First-principles data

Crystal, Symmetry, Functional, Calculated Eg (direct) [eV], experiment
Al₂S₃, "I4₁md, tetragonal", evGW0@r2SCAN, 5.199, Al2S3 (P61): band gap 4.1 eV
stannite Cu₂ZnGeSe₄, -, TPSSh, 0.526, "Cu2ZnGeSe4 (I-4): band gap 1.38 eV (powder, diffuse reflectance)"